formula	space group	theory	result	expt.
zinc metaborate	I-4, #82	r2SCAN+rVV10	atomic volume 8 Å³/atom	-
rock-salt tin telluride	Fm-3m, #225	rev-vdW-DF2	atomic volume 32 Å³/atom	volume 31.11 Å³/atom (diffraction)
Li8Ba3Ca3Si4N12	P2, #3	an estimate of Ce³⁺'s light (PBEsol ΔSCF and a learned potential's force constants, scaled to measurement)	estimated Ce³⁺ 5d→4f emission energy 1.94 eV	-
Pb3CdI8	P3m1, #156	r2SCAN+rVV10	theoretical band-gap energy 1.4 eV	-
Cd5Zn(OH)S5Cl(001) slab	P21/m, #11	HSE06, as a correction to r2SCAN+rVV10	ionisation potential at the HSE06 level 7.63 eV; depth of the HSE06 conduction band edge below the vacuum level at the most stable surface 5.21 eV	-
RaYPd4Ge2Si2(001) slab	P4/mmm, #123	r2SCAN	γ_surf 0.7 J/m2	-
KLiAgSbSe2S2	C2, #5	r2SCAN+rVV10	enthalpy of formation -0.7 eV/atom	-
WN	Pm-3m	r2SCAN	atomic volume 11 Å³/atom	WN (P-6m2): volume 10.23 Å³/atom (diffraction)
MnInF3	Pm-3m, #221	r2SCAN+U	bulk modulus B0 74 GPa	-
In4GeS4	Pa-3, #205	r2SCAN	enthalpy of formation -0.6 eV/atom	-
Sc5Se5S3	P21, #4	r2SCAN+rVV10	bulk modulus B0 51 GPa	-
LaNiIr	Imma, #74	r2SCAN	rms group velocity of electrons at the Fermi energy 3.49 10⁵ m/s; plasma frequency ωp along a 3.64 eV; plasma frequency ωp along b 3.68 eV; ωp,c 3.02 eV	-